* Sn3GeO8 (P-4m2, no. 115): HISS+SOC calculated electronic band gap 3.92 eV
* Cu3Ir2Pt (P-6m2, no. 187), (0001) plane strained biaxially by +2.25%: r2SCAN-L calculated electronic band gap 0.00 eV
* Al2Sn2SeS3 (Fmm2): DFT-r2SCAN calculated electronic band gap 0.00 eV
* Cu2HgSiS4 (Pmn21): HISS calculated electronic band gap 2.29 eV
* In2Hf2N (R-3m, no. 166), under an applied pressure of 12 GPa: DFT-HSE06 calculated electronic band gap 0.00 eV
* PbCu2Te3 (Imm2, no. 44), fixed Cu2SnTe3 cell: DFT-r2SCAN calculated electronic band gap 0.00 eV
* rock salt BaTe (Fm-3m, no. 225): DFT-r2SCAN calculated electronic band gap 2.00 eV
* Cd4MgS4Se (R3m): rev-vdW-DF2 calculated electronic band gap 0.77 eV
* ZnCaOS (P3m1, no. 156): LC-ωPBE calculated electronic band gap 8.98 eV [measured: ZnCaOS (P63mc): band gap 4.27 eV (powder, diffuse reflectance)]
* MgSr2P2 (Cmc21, no. 36): DFT-r2SCAN calculated electronic band gap 1.65 eV
* NbFeAs (F-43m): DFT-r2SCAN calculated electronic band gap 0.82 eV
* Al2CaTe4 (P4/nbm, no. 125), (001) plane strained biaxially by -1%: ωB97X calculated electronic band gap 6.11 eV